HfAuZn2 (space group F-43m) was studied in vdW-DF3-opt2 (remark: without LO-TO splitting), where its highest Γ-point phonon frequency equals 161 cm⁻¹.
Within modified Tersoff (force field), Si-III (ε_[001] = +3%, uniaxial) (remark: without LO-TO splitting) is found to have a highest Γ-point phonon frequency of 524 cm⁻¹. Measurements on unstrained Si (diamond cubic, Fd-3m) find a highest zone-centre phonon of 520 cm⁻¹ (single crystal, micro-Raman).
Within HSE06 hybrid DFT, SiSn (space group P63mc) ((0001)-plane biaxial strain: +2%, cell clamped out of plane) (remark: without LO-TO splitting) is found to have a highest Γ-point phonon frequency of 350 cm⁻¹.
Within r2SCAN meta-GGA, K2PBr5 (space group I4mm) (remark: without LO-TO splitting) is found to have a highest Γ-point phonon frequency of 390 cm⁻¹.
Within r2SCAN meta-GGA, Ag6AsPS8 (space group Pm) (ε_[100] = -2.4%, uniaxial) (remark: without LO-TO splitting) is found to have a highest Γ-point phonon frequency of 516 cm⁻¹.
Within GGA-PBEsol, Lu2S3 (space group C2/c) (remark: without LO-TO splitting) is found to have a highest Γ-point phonon frequency of 330 cm⁻¹. Experiment gives Lu2S3 (R-3c) a highest zone-centre phonon of 312 cm⁻¹ (doped, highest Raman peak).
La2HfN (space group Immm) was studied in r2SCAN meta-GGA (remark: without LO-TO splitting), where its highest Γ-point phonon frequency equals 471 cm⁻¹.
VIrCo (space group P63/mmc) (under biaxial strain of -1.5% in the (0001) plane) was studied in r2SCAN meta-GGA (remark: without LO-TO splitting), where its highest Γ-point phonon frequency equals 322 cm⁻¹.
Within MACE-MPA-0 (machine-learned potential), CaZr2TeO8 (space group Cmmm) (remark: without LO-TO splitting) is found to have a highest Γ-point phonon frequency of 732 cm⁻¹.
MgMoPt6 (space group P4/mmm) was studied in GGA-PBEsol (remark: without LO-TO splitting), where its highest Γ-point phonon frequency equals 286 cm⁻¹.
Within MACE-MPA-0 (machine-learned potential), Ba5In (space group P4/mmm) (-2.4% biaxial strain in the (100) plane) (remark: without LO-TO splitting) is found to have a highest Γ-point phonon frequency of 87 cm⁻¹.
GeBiTe2Se (space group C2) (under biaxial strain of -0.5% in the (001) plane) was studied in HSE06+D3(BJ) (remark: without LO-TO splitting), where its highest Γ-point phonon frequency equals 311 cm⁻¹.
Within GGA-PBEsol, In2B5N4As3 (space group Cm) (remark: without LO-TO splitting) is found to have a highest Γ-point phonon frequency of 1162 cm⁻¹.
V3C2N (space group Immm) was studied in HSE06 hybrid DFT (remark: without LO-TO splitting), where its highest Γ-point phonon frequency equals 713 cm⁻¹.
Within MACE-MPA-0 (machine-learned potential), Y3NiIn2Al3 (space group P-62m) (remark: without LO-TO splitting) is found to have a highest Γ-point phonon frequency of 271 cm⁻¹.
Within r2SCAN meta-GGA, CaZn2PCl3 (space group Pm) (on the lattice of CaZn2PBr3) (remark: without LO-TO splitting) is found to have a highest Γ-point phonon frequency of 386 cm⁻¹.
LiSnAs (space group R-3m) was studied in SevenNet-0 (machine-learned potential) (remark: without LO-TO splitting), where its highest Γ-point phonon frequency equals 293 cm⁻¹.
M'-GdTaO4 (under biaxial strain of -1% in the (001) plane) was studied in r2SCAN meta-GGA (remark: without LO-TO splitting), where its highest Γ-point phonon frequency equals 816 cm⁻¹.
Within HSE06 hybrid DFT, LaTi2SnC (space group P4/mmm) (remark: doubtful: the cells may be in different spin or electronic states, so their differences needn't come from the stated change; without LO-TO splitting) is found to have a highest Γ-point phonon frequency of 481 cm⁻¹.
cubic SrF2 ([001], [110] shear strain component = +3%) was studied in r2SCAN meta-GGA (remark: without LO-TO splitting), where its highest Γ-point phonon frequency equals 292 cm⁻¹. As measured, unstrained SrF2 (fluorite, Fm-3m) has a highest zone-centre phonon of 383 cm⁻¹ (300 K).
Sn3Ge4C (space group P3m1) (ε_[0001] = +2%, uniaxial) was studied in r2SCAN meta-GGA (remark: without LO-TO splitting), where its highest Γ-point phonon frequency equals 552 cm⁻¹.
Within r2SCAN meta-GGA, Ta8AlGaGe2 (space group P422) ((001)-plane biaxial strain: +2.4%, cell clamped out of plane) (remark: without LO-TO splitting) is found to have a highest Γ-point phonon frequency of 413 cm⁻¹.
In3AlAs2Sb2 (space group Cmm2) (ε_[010] = -1%, uniaxial) was studied in BEEF-vdW (remark: without LO-TO splitting), where its highest Γ-point phonon frequency equals 292 cm⁻¹.
HfZr3Pd2 (space group P4mm) (at 2 GPa) was studied in HSE06 hybrid DFT (remark: without LO-TO splitting), where its highest Γ-point phonon frequency equals 236 cm⁻¹.